First-principles data

PBE+D3(BJ) predicts that the (10-10) surface of wurtzite InAs in P63mc (3.7 Å film) has an EA of 3.62 eV. Measurements on InAs (F-43m) find an electron affinity of 4.9 eV.
DFT (PBE) predicts that the (010) face of trigonal SnGe2SeTe2 in P3m1, No. 156 (8.5 Å thin film) has an EA of 4.03 eV.
HSE06@PBE predicts that a sheet of SnF4 in I4/mmm (3 layers) has an EA of 6.68 eV.
DFT (PBEsol) predicts that a freestanding sheet of SnGeS4 has an EA of 5.51 eV.
r2SCAN meta-GGA predicts that the (010) face of scotlandite (lead sulphite) (10.8 Å thin film) has an EA of 2.85 eV.
PBE0@PBE gives the (100) surface of rutile HfO2 in P42/mnm (12.0 Å film) an EA of 2.58 eV. As measured, HfO2 (phase not stated) has an electron affinity of 2.5 eV.
r2SCAN+D3(BJ) gives a sheet of α-SnO in P4/nmm (3 layers) an EA of 3.74 eV. As measured, SnO (P4/nmm) has an electron affinity of 3.8 eV (printed film about 4 nm thick, UPS).
DFT (PBE) gives a (110)-oriented film of SrCa2F6 (approximately 10 Å thick, {111} in cubic notation, with hydrogen replacing the outermost fluorine) an EA of 1.30 eV.
r2SCAN meta-GGA gives the (010) face of monoclinic CuGaSSe in Cc, No. 9 (3.9 Å thin film) an EA of 3.56 eV.
DFT (PBE) gives the (11-20) face of rhombohedral CsNaF2 in R-3m, No. 166 (7.6 Å thin film) an EA of 0.95 eV.
WC predicts that the (10-10) face of rhombohedral silicon(IV) oxide in R32, No. 155 (9.3 Å thin film) has an EA of 3.30 eV. Experimentally, SiO2 (amorphous) has an electron affinity of 0.9 eV (298 K).
r2SCAN meta-GGA predicts that the (11-20) face of rhombohedral SrCa4S5 in R-3m, No. 166 (4.0 Å thin film) has an EA of 1.71 eV.
DFT (PBEsol) gives the (0001) face of hexagonal lutetium(III) oxide (11.4 Å thin film) an EA of 2.92 eV. Measurements on Lu2O3 (Ia-3) find an electron affinity of 2 eV.
r2SCAN+D4 gives a freestanding sheet of monoclinic BiSb3Se3Te3 in Cm, No. 8 (2-layer-thick film) an EA of 4.73 eV.
HSEsol gives the (110) surface of α-SnS in Pnma (9.5 Å film) an EA of 4.23 eV. In the lab, SnS (Pnma) shows an electron affinity of 3.65 eV (single crystal, 300 K, XPS and IPES).
PBEsol+D3(BJ) gives a freestanding sheet of monoclinic Ga3Te2Se in Cm, No. 8 (1-layer slab) an EA of 3.65 eV.
RPBE predicts that the (001) face of tetrarooseveltite (bismuth orthoarsenate) (5.9 Å thin film) has an EA of 4.59 eV.
HSE06 hybrid DFT predicts that the (11-20) surface of Al3As2Sb in P3m1 (8.3 Å film) has an EA of 3.95 eV.
DFT-LDA gives the (11-20) face of trigonal Ga2AlSbAs2 in P3m1, No. 156 (6.2 Å thin film) an EA of 4.96 eV.
DFT (PBE) gives the (11-20) face of rhombohedral InScO3 in R3c, No. 161 (10.9 Å thin film) an EA of 4.57 eV.
DFT-LDA predicts that the (11-20) face of rhombohedral zinc germanium dinitride in R3m, No. 160 (4.8 Å thin film) has an EA of 5.32 eV.
DFT (PBEsol) gives Cr at the W position in a sheet of MoWSe4 (25% Cr doping) (remark: doubtful) an EA of 4.00 eV.
DFT-LDA gives a freestanding sheet of rhombohedral BiAsSe2Te in R3m, No. 160 (2-layer-thick film) (remark: doubtful) an EA of 5.28 eV.
DFT (PBEsol) gives the (100) face of orthorhombic KAuS in Cmcm, No. 63 (15.7 Å thin film) an EA of 2.48 eV.
DFT (PBEsol) gives a (10-10)-oriented film of Sc2AlN3 (approximately 8 Å thick, {211} in cubic notation, with lutetium replacing the outermost scandium) an EA of 2.79 eV.
DFT (PBE) predicts that the (11-20) surface of GaAlN2 in R3m (9.4 Å film) has an EA of 3.58 eV.
HSE06@PBE gives the (110) face of zincblende gallium monophosphide (15.6 Å thin film) an EA of 3.91 eV. In the lab, the (110) surface of GaP (F-43m) shows an electron affinity of 3.74 eV ((110) face, photoemission ionisation energy less the band gap).
PBE+D3(BJ) gives a freestanding sheet of trigonal PtPBr in P3m1, No. 156 (3-layer-thick film) (remark: doubtful) an EA of 4.65 eV.
WC gives the (0001) face of rhombohedral GaAlO3 in R-3, No. 148 (8.9 Å thin film) an EA of 3.11 eV.
HSE06+D3(BJ) gives the (11-20) face of trigonal GaAlP2 in P3m1, No. 156 (7.6 Å thin film) an EA of 3.64 eV.
HSE06@PBE gives the (110) face of tetragonal SnGeO4 in I41md, No. 109 (9.4 Å thin film) an EA of 6.28 eV.
r2SCAN meta-GGA predicts that the (001) surface of cubic RbBH4 in F-43m (17.4 Å film) has an EA of 0.49 eV.